Formula & Symmetry & Case & Functional & Remark & Result & observed \\
\hline
alpha-cristobalite SiO$_2$(0 0 1) slab & - & 7.0 Å thick film & PBEsol & - & valence band maximum below the vacuum level 8.07 eV & SiO2 (amorphous): ionisation energy 9.4 eV \\
HfSiC$_2$ & No. 160 & C-site As (As$_\text{C}$) (next to 1 Hf and 3 Si), 1 in every 14 substituted & PBE & doubtful: the moment doesn't fit the electron count, so bands are partly filled on this k-mesh & M$_{tot}$ per cell 0.600 μ_B; highest spin magnetic moment among all atomic sites 0.034 μ_B & - \\
BN & No. 187 & neutral B-site vacancy (V$_\text{B}$) (site 1 of 2), supercell size: 36 atoms & rev-vdW-DF2 & doubtful: the moment doesn't fit the electron count, so bands are partly filled on this k-mesh & calculated widest DOS gap near the Fermi level E$_F$ 3.170 eV; calculated E$_{LUMO}$ − E$_{HOMO}$ 0.000 eV & undoped BN (P-6m2): optical gap 6.04 eV (deep-UV cryogenic micro-photoluminescence of the exciton) \\
MgRuSn$_4$ & No. 140 & Mg-site Cd (Cd$_\text{Mg}$), 1 in every 4 substituted & rVV10 & doubtful & DOS near E$_F$ (about ±0.4 eV) 0.256 states/eV per atom & - \\
Pb3SSe2 & C2/m & - & r2SCAN & - & length of lattice vector a 7.497 Å; unit cell dimension b 12.97 Å; c 4.320 Å & - \\
TiTaCN & No. 160 & Ta-site Bi (Bi$_\text{Ta}$), 1 in every 7 substituted & PBEsol & - & DOS near E$_F$ (about ±0.4 eV) 0.311 states/eV per atom & - \\
rock-salt YN & Fm-3m & (001) surface, 9.7 Å film & PBEsol & - & CBM depth below vacuum 3.07 eV & - \\
Sn$_2$S$_3$Se & No. 156 & - & LDA & - & calculated E$_{LUMO}$ − E$_{HOMO}$ 0.137 eV; calculated widest DOS gap near the Fermi level E$_F$ 0.210 eV & - \\
CaAl$_2$Si$_2$(11$\bar{2}$0) slab & No. 164 & 8.3 Å thick film & PBEsol & - & valence band maximum below the vacuum level 3.91 eV & - \\
MgZn$_3$O$_4$ & No. 8 & - & r2SCAN & - & cell volume per atom 11.8 Å3/atom & - \\
PtPd$_3$Ni$_2$Si$_3$(0 1 0) slab & No. 38 & 15.8 Å thick film & r2SCAN & - & work function 4.68 eV & - \\
WMoS$_2$Te$_2$ & No. 8 & 2D form, layer number N = 1 & PBE+D3(BJ) & doubtful & valence band maximum below the vacuum level 4.39 eV & - \\